The (010) face of AlCuSTe [#9] (4.0 Å thick layer) was studied in GW (G0W0 from r²SCAN), where its calculated band gap equals 4.10 eV.
Fe₂P [#62] was studied in HSE06 hybrid DFT, where its density of states within about 0.4 eV of the Fermi level equals 0.163 states/eV per atom, its spin polarisation near the Fermi level equals -17.79 % and its largest spin moment on one atom equals 2.799 μB. Experiment gives Fe2P (P-62m) an ordered moment of 0.92 μB (single crystal, for Fe, 77 K, polarized neutron diffraction at liquid-nitrogen temperature).
An aluminum atom occupying an arsenic lattice site (AlAs) in Ag₃AsO₄ [#218] (site fraction 1/4) was studied in r²SCAN+rVV10, where its density of states within about 0.4 eV of the Fermi level equals 0.385 states/eV per atom.
Within mTASK, the (100) face of AuRbS₂ [#127] (15.3 Å thick layer) is found to have a calculated band gap of 1.61 eV.